In the lab, Ni (Fm-3m) shows an ordered moment of 0.6 μB (for Ni, reduced to saturation at 0 K). We ran PBEsol on Ni and found that its DOS near EF (about ±0.2 eV) is 1.583 states/eV per atom, its ⟨vF⟩ is 3.011 10⁵ m/s, its electron spin polarization in an energy window around EF is -78.86 % and its highest spin magnetic moment among all atomic sites is 0.672 μ_B.
We ran PBEsol on MgCd2S2Se (space group P3m1) and found that its unit cell dimension a is 4.143 Å, its c-axis length is 10.16 Å, its theoretical density is 4.313 g cm⁻³ and its avg. NN distance rNN is 2.520 Å.
When Ho2TbCo9Sn6 (space group P-62m) is calculated with PBE, the formation energy is -0.2 eV/atom.
We ran MACE-MPA-0+D3(BJ) (machine-learned potential) on Ga2AlN3 (space group P3m1) (+1.5% biaxial strain in the (0001) plane) (remark: without LO-TO splitting) and found that its top zone-centre optical mode is 743 cm-1.